At the HSE06@PBE level, the monoclinic silicon dioxide(0 1 0) surface (Cc) (13.1 Å film) shows a computed minimum direct energy gap of 3.568 eV. In the lab, bulk SiO2 (P42/mnm) shows an optical gap of 8.75 eV (single crystal, 290 K, optical absorption threshold).